Computed values

Within r2SCAN+rVV10, Ir (spin polarisation off) is found to have a ΔH$_f$ of 0.0 eV/atom. Within r2SCAN meta-GGA, TiMnSn$_4$ (P6$_2$22) is found to have a ΔH$_f$ of -0.1 eV/atom. Within DFT-LDA, DyCuIn$_5$ (P4/mmm) is found to have a ΔH$_f$ of -0.3 eV/atom. Mn2NbS6 (C2/m) was studied in r2SCAN+U+rVV10, where its ΔH$_f$ equals -0.8 eV/atom. Within r2SCAN+U, Ba$_3$Fe$_2$TiO$_8$ (Ama2) is found to have a ΔH$_f$ of -2.7 eV/atom. Within r2SCAN+rVV10, Sb$_2$Te$_2$S (R$\bar{3}$m) is found to have a ΔH$_f$ of -0.2 eV/atom. Within DFT (PBEsol), YMg32Rh31Si32 (Cm) is found to have a ΔH$_f$ of -0.7 eV/atom. Within r2SCAN meta-GGA, HfNi$_6$Si$_4$ (R$\bar{3}$m) is found to have a ΔH$_f$ of -0.5 eV/atom. Within r2SCAN meta-GGA, Hf$_2$CS MAX phase (P6$_3$/mmc) is found to have a ΔH$_f$ of -1.5 eV/atom. Within r2SCAN+rVV10, Sr$_4$PtO$_6$ (R$\bar{3}$c) is found to have a ΔH$_f$ of -2.6 eV/atom. GdIrGe (Pnma) was studied in r2SCAN meta-GGA, where its ΔH$_f$ equals -0.9 eV/atom. melilite-type Ba$_2$FeGe$_2$O$_7$ was studied in r2SCAN meta-GGA, where its ΔH$_f$ equals -2.3 eV/atom. Within r2SCAN meta-GGA, PbSn(BO$_3$)$_2$ (R$\bar{3}$) is found to have a ΔH$_f$ of -2.1 eV/atom. Sc$_8$As$_4$S$_3$ (C2/m) was studied in r2SCAN meta-GGA, where its ΔH$_f$ equals -1.7 eV/atom. ordered HgSe$_{0.8}$S$_{0.2}$ (R3m) was studied in r2SCAN meta-GGA, where its ΔH$_f$ equals -0.2 eV/atom. LiMnTiO$_4$ (C2/c) was studied in r2SCAN+U, where its ΔH$_f$ equals -2.6 eV/atom. In$_2$Ti$_2$O$_7$ (Pnma) (spin polarisation off) was studied in r2SCAN meta-GGA, where its ΔH$_f$ equals -2.6 eV/atom. Zr2BN (P4/mmm) was studied in r2SCAN meta-GGA, where its ΔH$_f$ equals -1.3 eV/atom. SrZr$_{27}$Ti$_{26}$C$_{54}$ (P$\bar{1}$) was studied in r2SCAN meta-GGA, where its ΔH$_f$ equals -0.9 eV/atom. YSn$_2$ (Cmcm) was studied in r2SCAN meta-GGA, where its ΔH$_f$ equals -0.6 eV/atom. When it is measured, the formation enthalpy is -195 kJ/mol (give or take 0.043, at room temperature, by calorimetry). FeRh$_3$Al$_4$ (P4/mmm) was studied in r2SCAN meta-GGA, where its ΔH$_f$ equals -0.9 eV/atom. Within r2SCAN meta-GGA, GaAs is found to have a ΔH$_f$ of -0.5 eV/atom. In experiments on it, the formation enthalpy is -71 kJ/mol, or -0.368 eV/atom (298 K). Bi$_3$ScS$_6$ (R$\bar{3}$) was studied in HSE06+D3, where its ΔH$_f$ equals -0.8 eV/atom. RuSi31B16P16 (C2) was studied in r2SCAN meta-GGA, where its ΔH$_f$ equals -0.2 eV/atom. LaHg$_2$Bi (P4/mmm) was studied in r2SCAN+rVV10, where its ΔH$_f$ equals -0.6 eV/atom. Within r2SCAN+rVV10, Ba$_2$Hg$_5$Sn$_3$ (Ibam) is found to have a ΔH$_f$ of -0.5 eV/atom. Within r2SCAN meta-GGA, Ba$_2$Ta$_{15}$O$_{32}$ (R$\bar{3}$) is found to have a ΔH$_f$ of -3.0 eV/atom. AuCd5 (P-62m) (no spin) was studied in r2SCAN meta-GGA, where its ΔH$_f$ equals -0.1 eV/atom. Within r2SCAN+rVV10, Hf$_2$In (I4/mcm) is found to have a ΔH$_f$ of -0.1 eV/atom. Within r2SCAN meta-GGA, Hf$_8$N$_7$ (Fm$\bar{3}$m) (spin polarisation off) is found to have a ΔH$_f$ of -1.8 eV/atom. Within r2SCAN+rVV10, Ag2PbSe2S (Cmc21) is found to have a ΔH$_f$ of -0.1 eV/atom. Within r2SCAN meta-GGA, Mg$_6$AgIn$_3$ (P2$_1$/m) is found to have a ΔH$_f$ of -0.1 eV/atom.